{"compound": "tetragonal Mn₂FeAu₂ intermetallic", "space_group": "I4/mmm", "system": "(001) surface", "method": "r2SCAN", "work function [eV]": 4.3}
{"compound": "orthorhombic SrCuSbSeS₂(110) surface", "space_group": "Pmn2₁", "system": "slab: large", "method": "the study of adsorption in HSE06+D4 (starting from r2SCAN+rVV10's structures)", "adsorption energy of CO by HSE06+D4 [eV]": -0.76}
{"compound": "Ca3N2", "space_group": "P-3m1", "method": "HSE06", "calculated band gap [eV]": 2.8, "expt.": "Ca3N2 (α, anti-bixbyite, Ia-3): band gap = 1.55 eV"}
{"compound": "tetragonal Li₂CaGeO₄", "space_group": "I4̄2m", "method": "r2SCAN", "density [g/cm³]": 3.66, "energy above competing phases [meV/atom]": -15, "cohesive energy [eV/atom]": 5.01}
{"compound": "hexagonal PdBi intermetallic", "space_group": "P6₃/mmc", "system": "(112̄2) surface, slab: large", "method": "r2SCAN", "adsorption energy of H by r2SCAN [eV]": 0.12, "adsorption energy of CO by r2SCAN [eV]": -0.93, "adsorption energy of H less that of CO by r2SCAN [eV]": 1.05}
{"compound": "orthorhombic InAlSiO₅(010) surface", "space_group": "Pnma", "method": "r2SCAN", "surface energy [J/m2]": 1.0}
{"compound": "Mo2N3", "space_group": "P-3m1", "method": "r2SCAN+rVV10", "net moment [μB/atom]": 0.0}
{"compound": "orthorhombic LaNiSn₂ intermetallic", "space_group": "Cmcm", "method": "r2SCAN", "volume [Å³/atom]": 24}
{"compound": "orthorhombic PdInTe₄ (palladium indium telluride)", "space_group": "Cmcm", "method": "r2SCAN+rVV10", "energy of formation [eV/atom]": -0.2}
{"compound": "V9O23", "space_group": "Pmmn", "method": "r2SCAN+U", "remark": "the magnetic order is undecided", "net moment [μB/atom]": 0.0}
{"compound": "rhombohedral Hf₃V₁₁C₁₂ (hafnium vanadium carbide)", "space_group": "R3̄", "method": "r2SCAN", "energy of formation [eV/atom]": -0.7}
{"compound": "TbWN3", "space_group": "Iba2", "method": "HSE06", "remark": "4f levels left out", "calculated band gap [eV]": 2.2}
{"compound": "triclinic TlLa₁₅In₁₅RhO₄₈", "space_group": "P1", "method": "HSE06", "net moment [μB/atom]": 0.0}
{"compound": "tetragonal ScZrAsP", "space_group": "P4/nmm", "method": "r2SCAN+rVV10", "energy of formation [eV/atom]": -1.6}
{"compound": "monoclinic Mg(BF₄)₂", "space_group": "C2/m", "method": "r2SCAN+rVV10", "shear modulus [GPa]": 24, "Young's modulus [GPa]": 54}
{"compound": "tetragonal ScTiAsP", "space_group": "P4/nmm", "method": "r2SCAN+rVV10", "net moment [μB/atom]": 0.0}
{"compound": "tetragonal ordered Sn₀.₂₅Ge₀.₇₅O₂", "space_group": "P4̄2₁m", "method": "r2SCAN", "bulk modulus [GPa]": 236}
{"compound": "trigonal LiScTe₂ (lithium scandium telluride)", "space_group": "P3̄m1", "system": "pH: 7", "method": "a Pourbaix diagram (r2SCAN, with tabulated energies of ions and oxides)", "driving force to decompose in water at pH 7 and 0 V [eV per atom]": 0.80, "share of its atoms other than O and H that dissolve or leave as gas at pH 7 and 0 V [%]": 25, "volume of the solids with oxygen that it turns into at pH 7 and 0 V, over its own": 0.3}
{"compound": "rhombohedral OsSeS", "space_group": "R3", "method": "HSE06", "calculated band gap [eV]": 0.6}
{"compound": "double perovskite Pb₂MgTeO₆(112̄0) surface", "space_group": "R3̄", "method": "r2SCAN+rVV10", "surface energy [J/m2]": 1.0}
{"compound": "orthorhombic Sc₂Te₃ (scandium telluride)", "space_group": "Fddd", "method": "r2SCAN+rVV10", "bulk modulus [GPa]": 42}
{"compound": "tetragonal SrBi₂O₄ (strontium bismuth oxide)", "space_group": "P4₂/mbc", "method": "r2SCAN+rVV10", "calculated band gap [eV]": 3.0}
{"compound": "monoclinic Hf₃Ti₃C₂N₃(131) surface", "space_group": "Cm", "method": "PBEsol", "surface energy [J/m2]": 1.9}
{"compound": "monoclinic Li₄SrAl₂N₄ (lithium strontium aluminum nitride)", "space_group": "P2₁/c", "method": "r2SCAN", "energy of formation [eV/atom]": -1.0}